First-principles data

Within HISS, the (100) surface of Ti4Mo (space group I4/m) (7.2 Å film) is found to have a work function of 3.73 eV.
In experiments on IrSi (Pnma), the work function is 5.08 eV (photoemission in UHV). Within DFT (LDA), the (110) surface of MnP-type IrSi (space group Pnma) (9.8 Å film) is found to have a work function of 4.93 eV.
The (010) surface of PdNiSn4 (space group P21/c) (3.5 Å film) was studied in DFT-r2SCAN, where its work function equals 4.34 eV.
a (11-20)-oriented Hf2ZnC surface (space group R-3m, no. 166) (film thickness 8.1 Å) was studied in DFT-r2SCAN, where its work function equals 3.27 eV.
a (101)-oriented Tb2O2Te surface (space group I4/mmm, no. 139) (film thickness 3.7 Å) was studied in PBEsol+SOC, where its work function equals 3.16 eV.
a (11-20)-oriented Ba2NiCu surface (space group R3m, no. 160) (film thickness 4.3 Å) was studied in DFT-HSE06, where its work function equals 2.46 eV.
a (010)-oriented MgNiIn surface (space group Pnma, no. 62) (film thickness 10.7 Å) was studied in DFT-HSE06, where its work function equals 3.90 eV.
a (010)-oriented CrPdAs surface (space group Pnma, no. 62) (film thickness 7.5 Å) was studied in r²SCAN+rVV10, where its work function equals 4.69 eV.
The (010) surface of Hf2ZnSi (space group P21/m) (9.2 Å film) was studied in DFT-PBEsol, where its work function equals 4.03 eV.
Within DFT (LDA), the (100) surface of AgSnBi (space group I4mm) (5.0 Å film) is found to have a work function of 4.19 eV.
A thin (110)-oriented layer of ordered Sr0.5Ca0.5Ag (approx. thickness 11 Å, Ba instead of the outermost Ca) was studied in DFT-HSE06, where its work function equals 2.26 eV.
a (11-20)-oriented Co3PtNi2 surface (space group P3m1, no. 156) (film thickness 7.7 Å) was studied in DFT-HSE06 (remark: doubtful: the run may have ended in a false, metastable or unconverged electronic or spin state), where its work function equals 4.44 eV.
Within r²SCAN+SOC, a (10-10)-oriented HfNiGa surface (space group P-62m, no. 189) (film thickness 11.8 Å) is found to have a work function of 4.07 eV.
Within DFT-HSE06, a thin (10-10)-oriented layer of Ta2NbP3 (~10 Å slab cut parallel to {11-20} of the hexagonal parent structure, with Mo occupying the outermost Ta sites) is found to have a work function of 4.24 eV.
Within DFT-HSE06, a (10-11)-oriented Cr8Ru5 surface (space group R-3m, no. 166) (film thickness 7.9 Å) is found to have a work function of 4.49 eV.
Within r²SCAN+D3(BJ), a (10-11)-oriented Ti2N surface (space group P-31m, no. 162) (film thickness 12.9 Å) is found to have a work function of 2.96 eV.
Within DFT-PBEsol, a (010)-oriented Sr3In4Al2 surface (space group C2/m, no. 12) (film thickness 9.7 Å) is found to have a work function of 3.71 eV.
Within WC, the (100) surface of RhAl8 (space group I4/mmm) (16.8 Å film) is found to have a work function of 3.76 eV.
Within DFT (LDA), the (001) surface of IrSnSe (space group P21/c) (8.9 Å film) is found to have a work function of 4.95 eV.
Within DFT-PBEsol, a thin (001)-oriented layer of CaIn2Ir4Sn4 (~14 Å thick, indexed on the ordered crystal's axes, outermost Sn replaced by Ga) is found to have a work function of 4.48 eV.
A thin (001)-oriented layer of Ba2PdGa2 (~11 Å thick, indexed on the ordered crystal's axes, outermost Ga replaced by In) was studied in DFT-r2SCAN, where its work function equals 2.67 eV.
a (110)-oriented MgPtIn surface (space group F-43m, no. 216) (film thickness 6.7 Å) was studied in DFT-r2SCAN, where its work function equals 3.95 eV.
a (001)-oriented Sc5S2 surface (space group C2/c, no. 15) (film thickness 9.3 Å) was studied in DFT-PBEsol, where its work function equals 3.35 eV.
A thin (11-20)-oriented layer of SrAl (approximately 9 Å thick) was studied in optB88-vdW, where its work function equals 3.34 eV.